Simulation summary

## NaCaVO4 in Cmcm, W substituting for V, 1 in 4
HSE results
computed largest energy gap near the Fermi level: 3.949 eV
computed energy separation between the highest filled and lowest empty states: 0.000 eV
net spin magnetization integrated over the cell: 1 Bohr magnetons
largest on-site spin moment: 0.409 Bohr magnetons

## calcium yttrium selenide (CaY2Se4) in P2/m, iodine-on-selenium substitution (I(Se)) (5-fold site), 1 of 16 replaced
r2SCAN+rVV10 results
computed largest energy gap near the Fermi level: 1.590 eV
computed energy separation between the highest filled and lowest empty states: 0.000 eV

## Cu4Zn2Si2TeSe7 in P1, two widely spaced dopants
r²SCAN results
computed largest energy gap near the Fermi level: 0.923 eV
computed energy separation between the highest filled and lowest empty states: 0.923 eV

## YPSe4 in P-1, chlorine-on-selenium substitution (Cl(Se)) (site 1 of 4), 1 of 16 replaced
revPBE0 results
computed largest energy gap near the Fermi level: 1.974 eV
computed energy separation between the highest filled and lowest empty states: 1.974 eV
net spin magnetization integrated over the cell: 1 Bohr magnetons
largest on-site spin moment: 0.238 Bohr magnetons

## MgCdSTe in Pmm2, bismuth-on-tellurium substitution (Bi(Te)), 1 of 8 replaced
r²SCAN results
remark: doubtful: the cells may be in different spin or electronic states, so their differences needn't come from the stated change
computed largest energy gap near the Fermi level: 0.677 eV
computed energy separation between the highest filled and lowest empty states: 0.000 eV

## potassium tantalum iron oxide (K3Ta2FeO9) in P-3m1, neutral oxygen vacancy (V(O)) (next to 1 Fe and 1 Ta), 30 atoms/cell
PBEsol0 results
computed largest energy gap near the Fermi level: 2.412 eV
computed energy separation between the highest filled and lowest empty states: 2.412 eV
net spin magnetization integrated over the cell: 8 Bohr magnetons
largest on-site spin moment: 3.268 Bohr magnetons

## Pb3SnSSe3 in Pmm2, neutral selenium vacancy (V(Se)) (site 3 of 3), 32 atoms/cell
r2SCAN0 results
computed largest energy gap near the Fermi level: 1.154 eV
computed energy separation between the highest filled and lowest empty states: 1.154 eV

## Sr2Sb2O2S3 in C2/m, arsenic-on-sulfur substitution (As(S)) (10-fold site), 1 of 9 replaced
AM05 results
computed largest energy gap near the Fermi level: 1.099 eV
computed energy separation between the highest filled and lowest empty states: 0.000 eV
measured: undoped Sr2Sb2O2S3 (P21/c): band gap = 2.44 eV (powder, diffuse reflectance)

## Cu2PtC6N8H6 in P-3m1
HISS results
computed largest energy gap near the Fermi level: 4.538 eV
computed energy separation between the highest filled and lowest empty states: 4.538 eV

## In2Ga2S5Se in C2
HSE results
computed largest energy gap near the Fermi level: 0.937 eV
computed energy separation between the highest filled and lowest empty states: 0.937 eV

## AgNiSO4F in P-1
DSH results
computed largest energy gap near the Fermi level: 6.211 eV
computed energy separation between the highest filled and lowest empty states: 6.211 eV
largest on-site spin moment: 1.854 Bohr magnetons

## GeBi4Te7 in P-3m1, phosphorus-on-tellurium substitution (P(Te)) (site 3 of 4), 1 of 21 replaced
optB88-vdW results
computed largest energy gap near the Fermi level: 0.435 eV
computed energy separation between the highest filled and lowest empty states: 0.000 eV
measured: undoped GeBi4Te7 (P-3m1): band gap = 0.22 eV (0 K, intrinsic conductivity against temperature)